At the SevenNet-0 (machine-learned potential) level, ordered CGe$_{0.5}$Si$_{3.5}$ [R3m, #160] shows a lowest ω$_{opt}$(Γ) (< 0 if imaginary) of 64.57 cm⁻¹.

According to LAK, ceria (cerium dioxide) [Fm$\bar{3}$m, #225] (+0.5% (111) biaxial strain) has a calculated min. direct gap of 2.224 eV. As measured, unstrained CeO2 (cubic fluorite, Fm-3m) has a smallest direct gap of 3.27 eV (powder, UV-vis absorption).